At the DFT (r2SCAN) level, K2Sn3O7 (Pnma) shows a D_calc of 5.37 g/cm3, a ΔE vs. competing phases of -61 meV atom⁻¹ and an E_coh of 4.50 eV/atom.
At the hybrid DFT (HSE06) level, Sn2O3 (R-3) shows a calculated smallest direct gap of 3.49 eV and a calculated band gap including spin-orbit coupling of 3.26 eV.
At the DFT (r2SCAN) level, a (102)-oriented chalcopyrite-type ZnGeP2 surface shows a surface formation energy of 0.9 J/m².
At the r²SCAN+U level, Ca6MnSc(BO3)6 (P-1) shows a D_calc of 3.30 g/cm3 and a ΔE vs. competing phases of 30 meV atom⁻¹.
At the r²SCANh, of the electrons alone, at long wavelengths level, perrierite-type Sr4Ti5Si4O22 (C2/m) shows a birefringence Δn of 0.169 and a refractive index (RI) of 1.948.
According to DFT (r2SCAN), Lu2ZrO5 (C2/m) has a shear modulus of 67 GPa and a Young's modulus of 177 GPa.
At the DFT (r2SCAN) level, Zr2AsS (R3m) shows a total magnetic moment per atom of 0.0 μB per atom.
At the r²SCAN+rVV10 level, rhombohedral LaAlO3 (R-3c) shows an incompressibility of 206 GPa. Experiment gives it a bulk modulus of 177 GPa (rhombohedral perovskite, XRD).
According to r²SCAN+rVV10, NaHgBr3 (Pnma) has a ΔH_f of -1.0 eV/atom.
At the r²SCAN+rVV10 level, Sr2Pd3Bi5 (Cmc21) shows a total magnetic moment per atom of 0.0 μB per atom.
According to r²SCAN+rVV10, a (01-18)-oriented Pb3CdSe4 surface (R-3m) has a surface formation energy of 0.4 J/m².
At the DFT (r2SCAN) level, Na2HfSi2O7 (P-1) shows a mean atomic volume of 12 Å³ per atom. In experiments on Na2HfSi2O7 (P-1), the volume is 12.39 Å³/atom (293 K, diffraction).
According to DFT (r2SCAN), Ti2Co12P7 (P-6) has a largest site-resolved magnetic moment of 1.22 μB, a magnetization of 0.37 T, an unsigned degree of spin polarisation at E_F of 35 % and an energy advantage of parallel spin alignment over the best alternative arrangement of 72 meV per magnetic atom.
According to DFT (r2SCAN), a (31-1)-oriented Ca2Zr3O8 surface (C2/m) has a surface formation energy of 0.9 J/m².
At the DFT (r2SCAN) level, ordered HgGe0.5Si0.5P2 (I-4) shows a r2SCAN electron-phonon coupling constant λ at a doping of 0.05 holes per atom of 0.344, a logarithmic average phonon frequency ω_log at 0.05 holes per atom in r2SCAN of 15.4 meV, an anisotropic T_c at a doping of 0.05 holes per atom (r2SCAN) of 0.3 K and a r2SCAN T_c for p-type doping of 0.05 holes per atom of 0.2 K.
At the DFT (r2SCAN) level, Sr3Rh2 (R-3) (remark: the magnetic order is undecided) shows a total magnetic moment per atom of 0.1 μB per atom.